Computed values

| crystal | symmetry | functional | average volume per atom [Å³ per atom] | expt. |
|---|---|---|---|---|
| TaO2(NO3) | P-1 | r²SCAN+rVV10 | 12.5 | - |
| Nb8Mn12Be3Al | P2/m | r²SCAN | 13.9 | - |
| Rb3OI | Pm-3m | r²SCAN | 34.7 | - |
| TaMn | Pm-3m | r²SCAN | 14.1 | - |
| CoPdS2 | Pmmm | r²SCAN | 17.6 | - |
| Sc4MgSi2 | P4/mmm | r²SCAN | 20.3 | - |
| GdTaB4 | P6/mmm | r²SCAN | 10.5 | - |
| CdMn3Se4 | Pmma | HSE06 | 21.1 | - |
| Cr2Se3 (chromium sesquiselenide) | P-31c | r²SCAN | 20.5 | Cr2Se3 (R-3): volume 19.49 Å³/atom (diffraction) |
| beta-sodium aluminum dioxide | - | r²SCAN+rVV10 | 12.2 | - |
| In2GeS5 | C2/m | r²SCAN | 23.1 | - |
| MnCo3Ga4 | P4/mmm | r²SCAN | 12.2 | - |